Within DD-PBE0, monoclinic RaSSrTe [P2₁/m] (ordering with Pm symmetry, 50% of pairs unlike) is found to have a calculated energy band gap of 2.72 eV.
chalcopyrite AgInSe₂ (+1% equibiaxial strain in (110)) was studied in OFR2, where its atomic volume equals 27.7 Å^3/atom. Experimentally, unstrained AgInSe2 (I-42d) has a volume of 27.27 Å³/atom (diffraction).
Within PBEsol, monoclinic AuCoNi₂Se₈ [C2/m] (remark: doubtful: it relaxed to a cell whose proportions differ from the given one's by over 8%) is found to have a density of states within about 0.4 eV of the Fermi energy of 0.488 states/eV per atom.
Within r2SCAN, trigonal AlAs₆In₅ [P3m1] is found to have a lattice parameter a of 4.267 Å, a cell parameter along the c axis of 20.92 Å, a density of 5.288 g/cm3 and an average distance from each atom to its closest neighbor of 2.592 Å.
Within PET-OMAD-S (machine-learned potential), rhombohedral C₄Ta₂TiV [R3m] is found to have an elastic stiffness coefficient c44 of 204.2 GPa, a ν_VRH of 0.248, a longitudinal sound velocity vl (polycrystalline) of 7.034 km/s, an isotropic aggregate VS of 4.074 km/s and a θD^el of 622.0 K.
Within B3PW91, Pb2Hg4SSe5 [P3m1] (remark: doubtful) is found to have a calculated energy band gap of 0.87 eV.
Within optPBE-vdW, Ru5Ge [Cmmm] is found to have a density of states within about 0.2 eV of the Fermi energy of 1.094 states/eV per atom.
Within PET-OMat-S (machine-learned potential), Ni3Au2Ga2 [C2/m] (on the lattice of Pd3Au2Ga2) is found to have a G_VRH of 12.17 GPa, an E_VRH of 33.77 GPa, a ν_VRH of 0.387, a longitudinal sound velocity vl (polycrystalline) of 2.561 km/s, an isotropic aggregate VS of 1.098 km/s and a θD^el of 144.6 K.
Within r2SCAN, monoclinic BCW₄ [P2/c] (+1.5% equibiaxial strain in (100)) is found to have a density of states within about 0.4 eV of the Fermi energy of 0.421 states/eV per atom, an elastic strain energy of 8.859 meV atom⁻¹ and an average in-plane stress (σxx + σyy)/2 (tensile > 0) of 7.438 GPa.
monoclinic CuS₃SnY [P2₁/m] (+1.5% equibiaxial strain in (001)) was studied in PBEsol, where its elastic strain energy equals 2.328 meV atom⁻¹ and its average in-plane stress (σxx + σyy)/2 (tensile > 0) equals 1.175 GPa.
Within HSE06, AuTlCl4 [C2/m] is found to have a calculated lowest direct bandgap of 2.338 eV.
Within PBEsol, ZrRuCoGa [F-43m] is found to have a density of states within about 0.2 eV of the Fermi energy of 0.153 states/eV per atom, a ⟨vF⟩ of 3.436 10⁵ m/s, a G_VRH of 89.37 GPa, an E_VRH of 233.4 GPa, an elastic stiffness coefficient c11 of 315.7 GPa and an elastic stiffness coefficient c12 of 143.0 GPa.
rhombohedral In₃Se₄ [R3̄m] (under 1 GPa) was studied in r²SCAN+D3(BJ), where its atomic volume equals 24.6 Å^3/atom.
Within r²SCAN+rVV10, triclinic C₉H₁₁NS₃ [P1] is found to have an atomic volume of 10.9 Å^3/atom.
Within PBEsol, orthorhombic NiSiTa [Pnma] is found to have a calculated energy band gap of 0.00 eV.
Within LDA (VWN), Ti4CoCu [P4/mmm] is found to have a density of states within about 0.2 eV of the Fermi energy of 0.708 states/eV per atom and a maximum local spin moment of 0.001 μB.